Computed values

Ga2O3 (gallium(III) oxide) (No. 167), cell parameters taken from Al2O3 by r2SCAN meta-GGA => bulk modulus B_0 397 GPa; vs measured: unstrained Ga2O3 (R-3c): bulk modulus 220 GPa (powder, synchrotron X-ray diffraction in a diamond-anvil cell)